DFT results

compound & symmetry & system & method & result & experiment \\
\hline
hafnium germanate (HfGeO$_4$) & Pmn2$_1$, orthorhombic & vanadium replacing Hf, site fraction 1/4 & PBEsol & total spin magnetic moment of the cell 1 Bohr magnetons; maximum local spin moment 0.899 Bohr magnetons & - \\
fluorite calcium difluoride & - & - & LDA & volume 12.7 Å³/atom & volume = 13.50 Å³/atom (100 K, diffraction) \\